Simulation summary

We ran r2SCAN on bismuth orthoniobate (space group I4₁/amd) and found that its highest Γ-point phonon frequency without LO–TO splitting is 876 cm-1, its dominant Raman peak position (700–1400 cm⁻¹ window) is 876 cm-1, its absolute Raman efficiency of the dominant line in the 700–1400 cm⁻¹ window is 339.0 10⁻⁹ per cm and steradian, its total Raman dS/dΩ (non-LO modes, 700–1400 cm⁻¹) is 525.2 10⁻⁹ per cm and steradian and its integrated intensity of the strongest Raman peak between 700 and 1400 cm⁻¹ relative to the whole spectrum is 22 %. In experiments on BiNbO4 (Pnna), the highest zone-centre phonon is 894 cm⁻¹ (powder, Raman scattering at room temperature).

We ran r2SCAN on LiBTe₂ (space group I4̄2d) and found that its net spin moment is 0.00 Bohr magnetons per atom.

We ran r2SCAN on NaLiCd2 (space group P4/mmm) and found that its atomic volume is 21.6 A^3/atom.

We ran HSE06 on Cs2SeCl6 (space group Fm-3m) and found that its calculated energy band gap is 3.28 eV.

We ran r2SCAN on the magnesium scandium aluminum oxide MgScAlO₄ (space group R3m) and found that its heat of formation is -3.38 eV atom⁻¹.

We ran r²SCAN+rVV10 on intermetallic K₃Li₂Bi₄ (space group I4/mmm) and found that its net spin moment is 0.00 Bohr magnetons per atom.

When CdLi₂GeO₄ (space group Pmn2₁) is calculated with r2SCAN, the ε∞ is 3.29, the minimum optical phonon frequency at q = 0 is 72 cm-1, the wavenumber of the highest vibrational mode at the Brillouin zone center with TO–LO splitting is 801 cm-1 and the mean infrared-active phonon frequency is 256 cm-1.

When the lithium silver chloride Li₄AgCl₅ (space group C2/m) is calculated with r2SCAN, the high-frequency dielectric constant ε∞ (r2SCAN) is 3.13.

When the mercury niobium oxide HgNbO₃ (space group C2/m) is calculated with r²SCAN+D4, the minimum optical vibrational frequency is 45 cm-1, the wavenumber of the highest vibrational mode at the Brillouin zone center with TO–LO splitting is 918 cm-1, the total width Δω of the hyperbolic spectral ranges is 552 cm-1 and the lowest polar phonon frequency is 51 cm-1.

When magnesium indium selenide (space group R3̄m) is calculated with r2SCAN, the atomic volume is 28.0 A^3/atom.

We ran r2SCAN on titanium oxydifluoride (space group P1) and found that its crystallographic density Dx is 3.04 g/cm3 and its cohesive energy of the solid is 5.85 eV atom⁻¹. Measurements on TiOF2 (cubic, Pm-3m) find a density of 3.09 g/cm³ (X-ray diffraction).

We ran r2SCAN on ilmenite magnesium metatitanate and found that its net spin moment is 0.00 Bohr magnetons per atom.

When Sc2SnC (space group P63/mmc) is calculated with r2SCAN, the phonon-limited resistivity at 300 K along the most conductive direction (r2SCAN) is 24.76 uOhm cm, the ratio of the largest to the smallest principal resistivity calculated with r2SCAN is 10.05, the electron-phonon resistivity at 77 K in the Ziman approximation is 6.91 uOhm cm, the r2SCAN phonon-limited TCR at 300 K is 0.36 % per K, the Drude mean free time of electrons at 300 K from the r2SCAN functional is 6.3 fs and the unscreened plasma frequency ωp from the r²SCAN functional is 4.68 eV.

When the potassium copper phosphide KCu₄P₂ (space group R3̄m) is calculated with a learned potential, quasi-harmonic to first order, on a structure that the potential relaxed and DFT didn't, the average linear thermal expansion coefficient at 300 K (machine-learning potential) is 20.8 ppm/°C, the mean Grüneisen constant at 300 K using a machine-learned force field is 1.64, the MLIP-predicted isochoric thermal pressure coefficient at 300 K is 3.85 MPa/K, the lattice thermal expansion coefficient (1/a)(da/dT) at 300 K with an ML potential is 16.3 ppm/°C, the linear thermal expansion coefficient along the b axis at 300 K from a machine-learned potential is 16.3 ppm/°C and the αc (300 K, MLIP) is 29.9 ppm/°C.

When Mo6Be2C7 (space group R-3m) is calculated with PBEsol, quasi-harmonic to first order, the PBEsol coefficient of linear thermal expansion (CLTE) at 300 K, averaged over the three axes is 4.2 ppm/°C, the average αL (PBEsol, 300–1000 K) is 5.7 ppm/°C, the average Grüneisen parameter at 300 K (PBEsol) is 1.47 and the (∂P/∂T)_V at 300 K from PBEsol is 4.17 MPa/K.

We ran r2SCAN on the cesium cobalt tantalum sulfide CsCo₂TaS₆ (space group P3̄1m) and found that its heat of formation is -0.90 eV atom⁻¹.

When SrPtSb-type PtBaAs is calculated with PBEsol with the coupling to phonons, with spin-orbit coupling, the linear specific heat coefficient including spin-orbit effects is 9.39 mJ/(mol K²).

When intermetallic LaPbSn₂ (space group P4/mmm) is calculated with r2SCAN, the net spin moment is 0.00 Bohr magnetons per atom.

When Nb₂ZrO₆F₂ (space group Cm) is calculated with r²SCAN+rVV10, the total (electronic + ionic) dielectric constant is 26.0.

When ZrSiPo (space group P4/nmm) is calculated with rev-vdW-DF2, the heat of formation is -0.65 eV atom⁻¹.

We ran r²SCAN with independent particles and HSE06's gap, at 589 nm on TaCu₃Te₂Se₂ (space group Cmm2) (gap: HSE06, wavelength: 589, thickness: 500) and found that its n(589 nm) is 3.17 and its optical anisotropy Δn (589 nm) is 0.169.

We ran r²SCAN+rVV10 on the calcium platinum phosphide CaPtP₂ (space group Cmcm) and found that its crystallographic density Dx is 6.53 g/cm3, its signed distance to the hull of all other phases (positive above) is 102 meV/atom, its cohesive energy of the solid is 4.85 eV atom⁻¹ and its density of states at the Fermi energy is 0.23 per eV per atom.

When BaIr2P2 (space group P3121) is calculated with HSE06, the calculated energy band gap is 0.50 eV.

When the radium gallium telluride RaGa₂Te₄ (space group I422) is calculated with r²SCAN+rVV10, the total (electronic + ionic) dielectric constant is 11.1.

We ran r²SCAN+rVV10 on V₂LiO₅F (space group Cm) and found that its net spin moment is 0.00 Bohr magnetons per atom.

When BiSbF6 (space group Pm) is calculated with HSE06, the calculated Eg^dir is 5.96 eV and the calculated band gap with SOC is 4.73 eV.

We ran HSE06+D3 on wurtzite GaAs (space group P63mc) and found that its ε∞ is 10.13, its minimum optical phonon frequency at q = 0 is 58 cm-1 and its wavenumber of the highest vibrational mode at the Brillouin zone center with TO–LO splitting is 303 cm-1. In experiments on GaAs (F-43m), the electronic permittivity is 10.9 (used at 9-11 um).

We ran PBEsol on the nickel beryllium hydride Ni₄Be₂H (space group P4/mmm) and found that its atomic volume is 8.2 A^3/atom.

We ran HSE06 on silver niobium oxide (space group R3c) and found that its calculated energy band gap is 3.37 eV. When AgNbO3 (phase not stated) is measured, the band gap is 2.86 eV.

We ran r²SCAN+rVV10 on spinel CdY₂Se₄ and found that its crystallographic density Dx is 5.05 g/cm3, its signed distance to the hull of all other phases (positive above) is 3 meV/atom and its cohesive energy of the solid is 4.74 eV atom⁻¹.

We ran r2SCAN on the zirconium ruthenium antimonide Zr₂Ru₃Sb₂ (space group R3m) and found that its net spin moment is 0.00 Bohr magnetons per atom.

We ran r2SCAN on HoNiB4 (space group Pbam) (remark: 4f moments left out) and found that its net spin moment is 0.00 Bohr magnetons per atom.